Calculated properties

When MnFe7 (space group Cmmm) (+1% biaxial strain in the (010) plane) is calculated with DFT (PBEsol), the volume is 10.9 Å³/atom.
When Hf3NbS8 (space group #115) is calculated with SevenNet-l3i5 (machine-learned potential), the softest optical mode frequency at q = 0 (negative if unstable) is -42.14 cm⁻¹.
We ran rSCAN on rocksalt sodium bromide (P = 1.5 GPa) and found that its conduction-band effective mass is 0.31 m_e.
When SnGe2Si3N8 (space group #6) is calculated with SevenNet-0 (machine-learned potential) (remark: without LO-TO splitting), the highest-frequency Γ mode without LO–TO splitting is 990 cm⁻¹.
We ran DFT-LDA on HfSSe (space group #156) and found that its conduction-band effective mass is 0.46 m_e.
We ran EAM (force field) on CoFe2Ni (space group #65) and found that its modulus of rigidity (Hill average) is 46.40 GPa, its Hill Young's modulus EH is 125.5 GPa, its ν_VRH is 0.352, its polycrystalline longitudinal sound velocity is 4.924 km s⁻¹, its transverse sound velocity vt of the polycrystalline aggregate is 2.354 km s⁻¹ and its Debye temperature from elastic constants is 350.5 K.
When La4InSnPb4 (space group #83) is calculated with DFT (PBE), the calculated density is 8.267 g/cm3, the mean nearest-neighbour distance is 3.187 Å, the lattice constant a is 8.299 Å, the lattice parameter c is 4.719 Å and the mean radius of the first coordination shell around the lead site is 3.061 Å.
We ran DFT (PBE) on Zr5Se6Te4 (space group #156) (remark: doubtful: it includes the strain energy of another functional's geometry) and found that its enthalpy of formation is -1.24 eV atom⁻¹.
We ran DFT-LDA on Bi4Sb2Te9 (space group #12) (uniaxial [010] strain of -4.5%) and found that its calculated band gap Eg is 0.00 eV.
We ran MACE-MPA-0 (machine-learned potential) on InGa2Sb3 (space group #146) and found that its elastic tensor component C44 is 21.13 GPa, its ν_VRH is 0.282, its empirical-model Hv is 3.535 GPa, its polycrystalline longitudinal sound velocity is 3.780 km s⁻¹, its transverse sound velocity vt of the polycrystalline aggregate is 2.083 km s⁻¹ and its Debye temperature from elastic constants is 218.2 K.
We ran PW91 on Cs2AgLaCl6 (space group #225) and found that its calculated minimum direct band gap is 3.567 eV.
When WMoO6 (space group #35) (relaxed from Cmm2 form 1) is calculated with DFT (PBE) (remark: doubtful: it includes the strain energy of another functional's geometry), the enthalpy of formation is -2.04 eV atom⁻¹.
We ran DFT (PBEsol) on SrCaPbTiO6 (space group #82) and found that its lattice constant a is 5.590 Å, its lattice parameter c is 8.166 Å, its calculated density is 6.232 g/cm3, its mean nearest-neighbour distance is 2.078 Å, its minimum first-shell coordination distance d_min of Ti is 1.945 Å and its longest center-to-vertex distance in the Ti coordination polyhedron is 1.953 Å.
We ran WC on gold(I) bromide (space group #225) and found that its volume is 22.9 Å³/atom. In experiments on AuBr (I41/amd), the volume is 27.85 Å³/atom (diffraction).
We ran DFT (PBEsol) on CuAu-ordered AlGaN2 (space group #115) and found that its calculated density is 4.737 g/cm3, its mean nearest-neighbour distance is 1.909 Å, its lattice constant a is 3.143 Å, its lattice parameter c is 4.426 Å and its mean Al-site bond distance (CN = 4) is 1.896 Å.
We ran DFT (PBEsol) on cubic barium titanate (P = 4.5 GPa) (remark: doubtful) and found that its hole effective mass (harmonic mean over directions) is 1.085 m_e.